DFT results

AM05 run on TaNb2N (tantalum niobium nitride) (Cmmm, No. 65) finished: density of states N(E) averaged over approximately E_F ± 0.2 eV = 0.646 states/eV per atom, average electron speed at the Fermi level = 3.827 10⁵ m/s
HSE run on Pb2SiO4 (I4/mmm) finished: calculated E_g^dir = 2.953 eV, directionally averaged hole effective mass (harmonic mean) = 0.742 m_0
MS-PBEl run on ordered Ba0.8Sr0.2Te (R-3m, No. 166) finished: enthalpy of formation = -1.90 eV atom⁻¹
GGA-PBEsol run on LaSi2NbO8 (I-4m2, No. 119) finished: static dielectric constant κ = 17.6
DFT-LDA run on Ti-Zn compound Ti2Zn (P63/mmc, No. 194) finished: density of states N(E) averaged over approximately E_F ± 0.2 eV = 1.651 states/eV per atom
GGA-PBEsol run on MgZr2Rh3 (P4/mmm) finished: product of resistivity and electron mean free path in the ab plane = 10.71 10⁻¹⁶ Ω m², product of resistivity and electron mean free path along the c direction = 28.43 10⁻¹⁶ Ω m², polycrystalline Poisson's ratio ν (Hill average) = 0.357
r²SCAN run on Ba3MoO6 (C2/m) finished: wavenumber of the lowest-lying optical phonon at the Brillouin zone centre (negative if imaginary) = 68.34 cm⁻¹, orientationally averaged electronic relative permittivity ε_r,∞ = 4.468, static refractive index n(0) averaged over directions = 2.114
DFT-LDA run on gamma-MoC finished: wavenumber of the lowest-lying optical phonon at the Brillouin zone centre (negative if imaginary) = 560.3 cm⁻¹
PET-OMAD-S (machine-learned potential) run on ordered Ga0.5Al0.5P0.75Sb0.25 (C2, No. 5) finished: atomic volume = 22.1 Å^3/atom
HSE06+D3 run on WCl6 (tungsten chloride) (R-3, No. 148), at 2 GPa finished: ΔV/V_0 = -15.77 %
r²SCAN run on Nb2N (niobium nitride) (P63/mmc, No. 194), in the unit cell of Mo2N finished: product of resistivity and electron mean free path along the c direction = 25.97 10⁻¹⁶ Ω m²
DFT-LDA run on CoS (cobalt sulfide) (P4/nmm, No. 129) finished: net spin moment = 0.00 μ_B/atom
HSE06+D3 run on beta-GaS, +2.4% [1-100]/[0001] shear strain finished: calculated E_g = 2.53 eV; vs experiment: unstrained GaS (P63/mmc): band gap 2.53 eV
r²SCAN run on ordered Ta0.5Nb1.5Ni (Amm2, No. 38), (100)-plane biaxial strain: -2.4% finished: atomic volume = 15.3 Å^3/atom
HSE run on ordered Cd0.75Hg0.25S0.25Se0.75 (Amm2, No. 38) finished: cell length a = 4.308 Å, cell length b = 8.611 Å, c lattice constant = 12.16 Å, ρ_calc = 5.938 g/cm^3, avg. NN distance r_NN = 2.608 Å, average bond length from Cd to its 4 closest atoms = 2.636 Å
MACE-MPA-0+D3(BJ) (machine-learned potential) run on tetragonal SrC2, (001)-plane biaxial strain: -1.5% finished: strain energy = 4.462 meV/atom, average of the two in-plane principal stresses (tension taken as positive) = -2.686 GPa
r²SCAN run on Ba2CoAuN (barium cobalt gold nitride) (P4/mmm, No. 123) (remark: without LO-TO splitting) finished: highest phonon wavenumber at q = 0 (without LO–TO splitting) = 765 cm⁻¹
HISS run on SrLa2HfO6 (strontium lanthanum hafnium oxide) (R3, No. 146) finished: atomic volume = 15.8 Å^3/atom
PET-MAD-S 1.6 (machine-learned potential) run on Rb2SCl6 (Fm-3m, No. 225) finished: compression modulus = 15 GPa
GGA-PBEsol run on Ge3Si2C (P3m1, No. 156) (remark: without LO-TO splitting) finished: highest phonon wavenumber at q = 0 (without LO–TO splitting) = 739 cm⁻¹
HSE run on Mg-Ta-Cu compound Mg2TaCu (I4/mmm, No. 139) finished: enthalpy of formation = 0.32 eV atom⁻¹
GGA-PBEsol run on HfPdCuGe2 (hafnium palladium copper germanide) (I-4m2, No. 119) finished: elastic stiffness coefficient c33 = 232.4 GPa, elastic stiffness coefficient c44 = 52.19 GPa, polycrystalline Poisson's ratio ν (Hill average) = 0.378
r²SCAN run on ordered Li3Sb0.5As0.5 (P4/nmm, No. 129), superlattice with 2/2 periodicity finished: directionally averaged hole effective mass (harmonic mean) = 0.339 m_0
vdW-DF-C09 run on Ru-Cu compound RuCu3 (P-6m2, No. 187) (remark: doubtful) finished: average electron speed at the Fermi level = 4.549 10⁵ m/s
PET-MAD-S 1.6 (machine-learned potential) run on Sn4C3Ge (I-42m, No. 121) finished: atomic volume = 18.7 Å^3/atom
DFT-LDA run on ScAlCO (P63mc) (remark: doubtful: it includes the strain energy of another functional's geometry) finished: enthalpy of formation = -1.91 eV atom⁻¹
GGA-PBEsol run on Mg6SSe2Te3 (Pm), +2.4% biaxial strain in the (100) plane, other dimensions held finished: strain energy = 9.472 meV/atom, average of the two in-plane principal stresses (tension taken as positive) = 2.097 GPa
PET-OMat-S (machine-learned potential) run on Hf-Nb-Fe compound HfNbFe (Imma, No. 74) (remark: without LO-TO splitting) finished: highest phonon wavenumber at q = 0 (without LO–TO splitting) = 317 cm⁻¹
r²SCAN run on RbNa2CuSe2 (rubidium sodium copper selenide) (I4mm, No. 107) finished: median photon energy of the optical transitions = 5.697 eV
r²SCAN run on CrSi (chromium silicide) (P213, No. 198) finished: atomic volume = 11.8 Å^3/atom; vs experiment: volume 12.33 Å³/atom (diffraction)
PET-MAD-S 1.6 (machine-learned potential) run on alpha-Ta2C (P-3m1, No. 164) finished: wavenumber of the lowest-lying optical phonon at the Brillouin zone centre (negative if imaginary) = 108.4 cm⁻¹
GGA-PBEsol run on Mg2BeP2 (magnesium beryllium phosphide) (P3m1, No. 156) finished: compression modulus = 68 GPa